DFT results

Formula; Symmetry; System; Method; Cell volume per atom [Å3/atom]; experiment
C15 Co2Y; -; -; GGA-PBEsol; 14.6; volume = 15.65 Å³/atom (diffraction)
Sb4O3S3; C2; -; PBE+D3; 22.5; -
ordered Zr0.5Ti0.5O2; I-4m2, tetragonal; -; PET-MAD-S 1.6 (machine-learned potential); 12.9; -
Al7N2P3As2; Cm, monoclinic; -; PET-MAD-S 1.6+D3(BJ) (machine-learned potential); 17.3; -
GaAl3O6; R3; +3% uniaxial strain along [0001]; GGA-PBEsol; 9.0; -
ReTaW2S8; P-6m2, hexagonal; -; PBE+D3(BJ); 17.7; -
GaSe; Fm-3m; -; PBE+D3(BJ); 20.3; GaSe (P63/mmc): volume = 24.24 Å³/atom (diffraction)
Co2NCl; P3m1, trigonal; -; PET-OMat-S (machine-learned potential); 12.9; -
SnPdLa; F-43m, cubic; -; MACE-MPA-0 (machine-learned potential); 27.7; -
GeSiO4; I-4; -3% uniaxial strain along [100]; MACE-MPA-0 (machine-learned potential); 15.8; -
ordered Ge0.5Sn0.5S0.5Te0.5; P4/mmm, tetragonal; at 2 GPa; r2SCAN+SOC; 25.0; -
SnZnLi2Se4; I-4, tetragonal; biaxial ε_∥ = +2%, (001) plane; PET-MAD-S 1.6 (machine-learned potential); 25.2; unstrained SnZnLi2Se4 (Pc): volume = 24.45 Å³/atom (296 K, diffraction)
Al2AsSb; P3m1; -; GGA-PBE; 26.8; -
In5P4Sb; I-4; -; GGA-PBEsol; 27.0; -
WHfSi2O8; Pm; -; CHGNet 0.3.0 (machine-learned potential); 10.2; -
LuSi2TaO8; I-4m2; -; r2SCAN+D3(BJ)-ATM; 10.7; -